First-principles data

HSE06 gives triclinic V8FeMg7O16 (#2) (remark: the magnetic order is undecided) a largest atomic magnetic moment of 3.41 μ_B, a saturation magnetization of 0.15 T and a magnetic energy difference ΔE = E_other − EFM (lowest-energy other order) of -253 meV per magnetic atom. r2SCAN predicts that Hf2TiO6 (Pbcn) has a magnetic moment per atom of 0.00 μB per atom. HSE06 gives trigonal AgLiI2 (#156) a calculated min. direct gap of 3.34 eV and a calculated energy gap including spin-orbit interaction of 3.07 eV. r2SCAN gives a (131)-oriented surface of orthorhombic PtNi5 (#65) an E_vac − EF of 4.91 eV. r2SCAN predicts that tetragonal Pt4Ba2As2P (#119) has a B0 of 106 GPa. r2SCAN+rVV10 predicts that monoclinic KFeC6O6N3·4H2O (#13) has an atomic volume of 10.1 Å3/atom. Experimentally, it has a volume of 10.66 Å³/atom (110 K, diffraction). r2SCAN predicts that a (1-10)-oriented surface of triclinic Cu8Li3 (#2) (remark: on (1−10), O next to Cu and Li, H to Cu) has a r2SCAN dissociative adsorption energy of H2O (adjacent fragments) of -1.77 eV. G₀W₀@r2SCAN gives LiB6C (Amm2) (start: r²SCAN) a minimum over k of Ec(k) − Ev(k) in r2SCAN-based G0W0 of 2.66 eV and a ΔEg (direct minus fundamental, G0W0 from r²SCAN) of 0.20 eV.